Computed values

At the HSE06 level, B8 MgTe shows a calculated band gap E_g of 1.50 eV. Experiment gives MgTe (F-43m) a band gap of 3.6 eV.
According to r²SCAN, Cu3SbS4 (P-43m) has a η of the EFG at S of 0.00, a modulus of the sulfur nuclear quadrupole coupling e²Qq/h of 26.3 MHz and a S NQR frequency ν_NQR (highest line) of 13.1 MHz.
According to r²SCAN, YSe (P63/mmc) has an elastic stiffness constant C11 of 125 GPa, an elastic stiffness constant C12 of 53.0 GPa, an elastic stiffness constant C13 of 66.3 GPa, an elastic stiffness constant C33 of 132 GPa and an elastic stiffness constant C44 of 69.6 GPa.
According to r²SCAN, Rh5PdGa4 (P4/mmm) has an average atomic basin volume of rhodium from Bader analysis of 16.0 Å3, an average atomic basin volume of palladium from Bader analysis of 15.9 Å3 and an average atomic basin volume of gallium from Bader analysis of 10.5 Å3.
At the r²SCAN level, Ti3GaC (Cmmm) shows a modulus of rigidity (G) of 81.7 GPa, a Young's modulus of 207 GPa, a Poisson ratio (ν) of 0.27, a mass density of 5.21 g/cc, a bulk modulus −V(∂P/∂V) of 148 GPa and an A_U of 0.50.
At the r²SCAN level, Ba2Cu3GaSn4 (P-4m2) shows a minimum copper–tin bond distance d_min of 2.67 Å, a minimum gallium–tin bond distance d_min of 2.76 Å and a minimum barium–tin bond distance d_min of 3.52 Å.
At the r²SCAN level, LiLaP4O12 (C2/c) shows an average Bader charge of Li of 0.91 e, an average Bader charge of La of 2.38 e, an average Bader charge of P of 3.88 e and an average Bader charge of O of -1.57 e.
According to r²SCAN shifted to the HSE06 gap, Rb2UF8 (Imm2) has an absorption threshold for vertical transitions at α = 1 μm⁻¹ of 4.68 eV, a calculated absorption threshold measured from the band-gap energy of 0.04 eV, an absorption threshold for vertical transitions at α = 10 μm⁻¹ of 4.75 eV, a direct absorption coefficient at 589 nm of 0.00 per μm and a maximum theoretical PV efficiency for a 0.5-micrometer-thick absorber (direct absorption only) of 0.0 %.
At the r²SCAN level, Mg2Pt2In (Immm) shows a ρλ along the worst axis of 21.9 ×10⁻¹⁶ Ω m².
At the r²SCAN level, PdAu2Sn2Sb2 (C2/m) shows an ω_p of 5.81 eV, a r.m.s. Fermi speed of 8.46 ×10⁵ m/s, a resistivity–mean free path product (ρλ) of 13.1 ×10⁻¹⁶ Ω m², a smallest principal plasma frequency of 4.66 eV, a maximum plasma frequency of 6.39 eV and a resistivity scaling figure of merit ρλ for the best axis of 11.1 ×10⁻¹⁶ Ω m².
According to r²SCAN+rVV10, BaAgBSe3 (C2/m) has a principal component of the electric field gradient at the silver site of -18.2 ×10²¹ V/m², a η of the EFG at Ag of 0.24, a principal component of the electric field gradient at the barium site of 4.76 ×10²¹ V/m², a η of the EFG at Ba of 0.08, a modulus of the barium nuclear quadrupole coupling e²Qq/h of 27.2 MHz and a Ba NQR frequency ν_NQR (highest line) of 13.6 MHz.
According to r²SCAN shifted to the HSE06 gap, Ag3Mg2USe6 (C2/m) has a calculated absorption threshold measured from the band-gap energy of 0.19 eV, an absorption threshold for vertical transitions at α = 10 μm⁻¹ of 1.78 eV, a direct absorption coefficient at 589 nm of 18 per μm and a maximum theoretical PV efficiency for a 0.5-micrometer-thick absorber (direct absorption only) of 26.2 %.
At the r²SCAN level, Ba7Sr4Ca (C2/m) shows a minimum barium–calcium bond distance d_min of 4.21 Å and a minimum barium–strontium bond distance d_min of 4.22 Å.
At the r²SCAN+U+rVV10 level, Cu3(SeO3)2F2 (C2/m) shows an average atomic basin volume of copper from Bader analysis of 10.5 Å3, an average atomic basin volume of selenium from Bader analysis of 14.4 Å3, an average atomic basin volume of oxygen from Bader analysis of 13.0 Å3 and an average atomic basin volume of fluorine from Bader analysis of 15.6 Å3.
At the GW (G₀W₀@r²SCAN) level, ordered Sr0.8Ca0.2O (I4/m) shows a calculated band gap E_g of 5.75 eV.
According to r²SCAN+U+rVV10, NaMn2InBr6 (C2/c) has a hull distance of 95 meV per atom and a mass density of 3.67 g/cc.